Simulation summary

BaCaHgF6 (space group Imm2) / PBEsol / G_VRH: 17.08 GPa / aggregate Young's modulus Y (VRH): 47.79 GPa / Poisson's ratio (Voigt–Reuss–Hill average): 0.399 / polycrystalline longitudinal elastic wave velocity v_l: 4.169 km/s / shear sound speed (polycrystalline): 1.708 km/s
2H-WSe2 (space group P63/mmc), +1.5% biaxial strain in the (0001) plane / HSE06+D3(BJ) / calculated E_g^dir: 1.734 eV; vs measured: unstrained WSe2 (P63/mmc): smallest direct gap 1.69 eV (0 K, reflectance of the A exciton)
BaSrCa2P2O (space group I4mm) / MS2 / formation energy: -1.80 eV per atom
Zr3NiPdCuAl3 (space group P-6) / WC / electronic DOS in a window of about ±0.2 eV centered on the Fermi energy: 0.620 states/eV per atom
RbMg4P2As (space group P4/mmm), uniaxial strain ∥ [100]: +3.6% / PBEsol+D3(BJ) (remark: without LO-TO splitting) / maximum zone-center phonon frequency (no LO-TO splitting): 371 cm^-1
LaCePt2In6 (space group Amm2) / LDA (remark: doubtful: it includes the strain energy of another functional's geometry) / formation energy: -0.55 eV per atom
ordered Sn0.5Ge1.5C (space group P3m1) / PET-OMAD-S (machine-learned potential) (remark: without LO-TO splitting) / maximum zone-center phonon frequency (no LO-TO splitting): 655 cm^-1
Li2BaSe2 (space group P-3m1) / r²SCAN / mean atomic volume: 25.6 Å³/atom
PdRhIn2 (space group Fm-3m) / SCAN / mean atomic volume: 16.8 Å³/atom
Ta2VCo3 (space group R-3m) / HSE12s / electronic DOS in a window of about ±0.4 eV centered on the Fermi energy: 0.568 states/eV per atom / maximum zone-centre vibrational frequency of the computational cell: 379.8 cm^-1
InGaNAs (space group R3m), (0001)-plane biaxial strain: -3% / LDA / mean atomic volume: 17.8 Å³/atom
BiSbIn2O6 (space group R3) / PBEsol / static dielectric constant κ: 21.8
CdSe (space group P42/mnm) / r²SCAN / C11: 43.75 GPa / C12: 49.55 GPa / C13: 42.43 GPa / C33: 83.01 GPa / C44: 11.37 GPa
La2PtGa3 (space group Imm2) / PBEsol / formation energy: -0.83 eV per atom
ZrSnBr8 (space group P2) / r2SCAN+D3(BJ)-ATM / static dielectric constant κ: 7.3
Zr2BTe (space group R-3m) / SOGGA / formation energy: -0.82 eV per atom
Zn2Cd2SSeTe2 (space group Fmm2) / MACE-MPA-0 (machine-learned potential) / G_VRH: 17.32 GPa / aggregate Young's modulus Y (VRH): 46.02 GPa / maximum zone-centre vibrational frequency of the computational cell: 243.5 cm^-1 / mixing energy relative to Cd4SSeTe2 and Zn4SSeTe2 in the I-42m structure: 9.657 meV atom⁻¹ / Poisson's ratio (Voigt–Reuss–Hill average): 0.328 / polycrystalline longitudinal elastic wave velocity v_l: 3.609 km/s
Sc5TiIn2N2 (space group I4/mmm) / PET-OMat-S (machine-learned potential) / formation energy: -1.09 eV per atom
NaK2I3 (space group C2/m) / HSE06 / calculated band gap: 4.88 eV
BaSrCaF6 (space group Imm2) / r²SCAN / calculated E_g^dir: 7.505 eV
CaNi4S4O4 (space group C2/m) / LDA / electronic DOS in a window of about ±0.4 eV centered on the Fermi energy: 0.492 states/eV per atom
CsBrF6 (space group R-3m), (11-20) in-plane biaxial strain of +2.25%, no out-of-plane cell relaxation / SG4 (remark: without LO-TO splitting) / maximum zone-center phonon frequency (no LO-TO splitting): 549 cm^-1; vs measured: unstrained CsBrF6 (R-3): highest zone-centre phonon 562 cm⁻¹ (powder, Raman)
SrRhGe2Si (space group I4mm) / r2SCAN+rVV10 / mean atomic volume: 19.3 Å³/atom
Al4Te3SeAt4 (space group P1) / PBEsol / calculated E_g^dir: 1.167 eV